Computed values

formula	symmetry	system	method	remark	result	measured
Ti$_{5}$Nb$_{3}$C$_{8}$	R3m, no. 160	scandium at the titanium position (ScTi) (site 4 of 5), with 6.67% scandium	r²SCAN	-	density of states N(E) averaged over approximately E$_{F}$ ± 0.4 eV 0.248 states/eV per atom	-
ordered Fr$_{2}$KI$_{2.5}$Cl$_{0.5}$	P-3m1, no. 164	-	r²SCAN	-	formation energy per atom -1.86 eV per atom	-
Mo3FeS4	P-1	-	HSE	doubtful: it includes the strain energy of another functional's geometry	formation energy per atom -0.75 eV per atom	-
CaSr$_{4}$B$_{3}$N$_{6}$	Im-3m, no. 229	oxygen at the nitrogen position (ON), 1 out of 12	r²SCAN	-	density of states N(E) averaged over approximately E$_{F}$ ± 0.4 eV 0.134 states/eV per atom	-
ordered In$_{0.8}$Al$_{0.2}$N	I-4m2, no. 119	carbon at the nitrogen position (CN) (site 3 of 3), 1 out of 25	r²SCAN	-	lattice parameter along the a axis 3.436 Å; lattice constant c 24.57 Å; mean dopant–neighbour distance over the 4 closest atoms 2.115 Å; ΔV$_{atom}$/V$_{atom}$ 0.582 %	-
BiNiSe	P2$_{1}$3, no. 198	-	r²SCAN	-	lattice parameter along the a axis 6.220 Å	a = 6.214 Å
In$_{2}$AuBaGe	I4mm, no. 107	magnesium at the indium position (MgIn), 1 out of 10	PET-OMat-S (machine-learned potential)	-	substitutional energy -0.20 eV	-
SnPtS2Se2	Cm	sheet, 4 layers	r²SCAN+D3(BJ)-ATM+SOC	doubtful	valence band maximum below the vacuum level 4.72 eV	-
Pb3Se2Te	P-3m1	(11-20) surface, 8.8 Å film	LDA	-	electron affinity (EA) 3.99 eV	-
Ta$_{3}$Si	I-4, no. 82	(110) surface plane, 14.4 Å thin film	r²SCAN	-	average nearest-neighbor distance ⟨d$_{NN}$⟩ 2.593 Å; vertical distance between the film's topmost and bottommost nuclei 12.58 Å; min. internuclear distance 2.545 Å	-
Au$_{2}$Cu$_{7}$Ti	C2/m, no. 12	-	GGA-PBEsol	-	volume 13.0 Å3/atom	-
Cs₅KBi₂	P6̄m2	Rb on the K site, sublattice concentration 1/4	GGA-PBEsol	-	substitutional energy 0.03 eV	-
HfZr4Co5	P4/mmm	Sc substituting for Zr (site 1 of 2), 1 in 16	r²SCAN	doubtful	substitutional energy -0.22 eV	-
BaMgAl2Si	Imm2	neutral Al vacancy (4-fold site), 25-atom cell, from the pure elements	HSE	doubtful: it includes the strain energy of another functional's geometry	E$_{f}$ 1.26 eV	-
BiLuO$_{4}$	P2$_{1}$/c, no. 14	(001) surface plane, 7.6 Å thin film	GGA-PBEsol	-	valence band maximum below the vacuum level 6.19 eV	-
Pb$_{2}$OF$_{2}$	P4$_{2}$/nmc, no. 137	(100) surface plane, 12.3 Å thin film	r²SCAN	-	specific surface energy 0.35 J m⁻²	-
In$_{2}$Ge	Fm-3m, no. 225	(110) surface plane, 9.5 Å thin film	GGA-PBEsol	doubtful	density of states N(E) averaged over approximately E$_{F}$ ± 0.2 eV 0.550 states/eV per atom	-
Ba6Sr2Pd	Fm-3m	neutral Sr vacancy, 36-atom cell	GGA-PBEsol	-	theoretical gap between the highest occupied and lowest unoccupied levels 0.000 eV	-
ordered Ba$_{0.5}$Sr$_{0.25}$Ca$_{0.25}$	R3m, no. 160	(11-20) surface plane, 6.2 Å thin film	GGA-PBEsol	doubtful: the cells may differ in a second way, such as a distortion that only some of them made, so their differences needn't come from the stated change	density of states N(E) averaged over approximately E$_{F}$ ± 0.2 eV 1.693 states/eV per atom	-
PdCuLaSb$_{2}$	P4/nmm, no. 129	neutral antimony monovacancy (VSb) (4-fold site), supercell size: 40 atoms	optB88-vdW	-	density of states N(E) averaged over approximately E$_{F}$ ± 0.4 eV 0.398 states/eV per atom	-
ordered Mg$_{0.2}$Zn$_{0.8}$Se	I-4, no. 82	(100) surface plane, 9.0 Å thin film	r²SCAN	-	theoretical E$_{g}$^dir 1.774 eV	-
ordered Cd$_{0.75}$Hg$_{0.25}$Se	Pmc2$_{1}$, no. 26	neutral mercury self-interstitial (Hg$_{i}$), supercell size: 32 atoms	vdW-DF3-opt2	-	theoretical largest gap near E$_{F}$ 0.263 eV; theoretical gap between the highest occupied and lowest unoccupied levels 0.263 eV	-
CuGdO$_{3}$	Pnma, no. 62	(100) surface plane, 6.2 Å thin film	HISS	-	electron affinity (EA) 5.18 eV	-
WSiC$_{2}$	R3m, no. 160	(11-20) surface plane, 9.3 Å thin film	GGA-PBEsol	-	density of states N(E) averaged over approximately E$_{F}$ ± 0.2 eV 0.410 states/eV per atom	-